Experiment gives GaLaO3 (Pnma) a volume of 11.78 Å³/atom (diffraction). PBEsol predicts that cubic perovskite GaLaO3 has a volume of 11.6 Å³/atom.
PET-OMat-S (machine-learned potential) predicts that GaIn2P2Sb (P3m1) has a bulk modulus of 49 GPa.
PBEsol predicts that PbSiSnGe (Pm) (2 + 2 superlattice) has an energy of formation of 0.24 eV/atom.
MACE-MPA-0 (machine-learned potential) predicts that NbTaCN (P3m1) has an energy of formation of -0.63 eV/atom.
PBEsol gives NiPdGe2 (Pmn21) a density of states within about 0.4 eV of the Fermi level of 0.303 states/eV per atom.
PET-MAD-S 1.6 (machine-learned potential) predicts that Mg2Zn2S2SeTe (Pm) (1 + 1 superlattice) has an energy of formation of -1.12 eV/atom.
SCAN gives Mg6O4SeS (P-3m1) (SL with (m, n) = (1, 1)) a computed band gap of 0.00 eV.
revPBE+SOC gives Y4SbBi3 (Pm-3m) a computed band gap of 0.00 eV.
r2SCAN gives Fe2SbTe (P-6m2) (remark: doubtful: it includes the strain energy of another functional's geometry) an energy of formation of 0.19 eV/atom.
PBE gives RuSi2 (Fm-3m) a density of states within about 0.4 eV of the Fermi level of 0.638 states/eV per atom.
PBE0@PBE predicts that a 2D slab of InS (2L, parallel, top-layer S over bottom-layer In) has a computed smallest direct gap of 2.779 eV.
As measured, PdBr2 (C2/c) has b = 3.96 Å (X-ray diffraction, on the paper's own axes). As measured, PdBr2 (amorphous) has a density of 5.173 g/cm³ (288 K). rev-vdW-DF2 gives PdBr2 (C2/c) a lattice constant a of 12.76 Å, a lattice constant b of 3.981 Å, a lattice constant c of 6.578 Å, a density of 5.400 g/cm³, a mean distance to the nearest neighbour of 2.462 Å and a β of the conventional cell of 101.4 °.